Simulation summary

[optB86b-vdW] Cd2AsCl (P3m1, #156), +1% biaxial strain in the (0001) plane: cell volume per atom = 29.7 Å^3/atom
[DFT (PBEsol)] ordered Ta0.5Nb0.5N (P4/mmm, #123): cell parameter a = 3.092 Å, c-axis length = 4.378 Å, ρ_calc = 11.97 g cm⁻³, average nearest-neighbor distance ⟨d_NN⟩ = 2.186 Å
[HSE06@PBE] zirconium disulfide (P-3m1, #164): calculated minimum direct band gap = 2.560 eV
[DFT (PBE)] delta-hafnium nitride: C44 = 126.1 GPa, Poisson's ratio from the Hill-averaged bulk and shear moduli = 0.249, isotropic aggregate V_P = 5.934 km s⁻¹, v_t (polycrystal) = 3.431 km s⁻¹, elastic Debye temperature θ_D = 501.3 K; vs measured: C44 = 150 GPa (295 K, neutron scattering), Poisson's ratio = 0.25 (cubic), Debye temperature = 421 K (calorimetric)
[DFT (PBEsol)] Ga5P2As2Sb (Cm, #8): cell parameter a = 13.26 Å, lattice constant b = 4.002 Å, c-axis length = 9.799 Å, ρ_calc = 5.007 g cm⁻³, average nearest-neighbor distance ⟨d_NN⟩ = 2.402 Å, conventional-cell β = 119.5 deg
[PBE+U] K2Tb2Mn2O7 (P-3m1, #164): cell parameter a = 6.155 Å, c-axis length = 8.401 Å
[r2SCAN meta-GGA] ordered Hf0.125Ti0.875Si (Pm, #6), -4.5% biaxial strain in the (001) plane: density of states within about 0.4 eV of the Fermi energy = 0.379 states/eV per atom
[mBJ] SnGe3Si2N8 (C2): calculated minimum direct band gap = 3.251 eV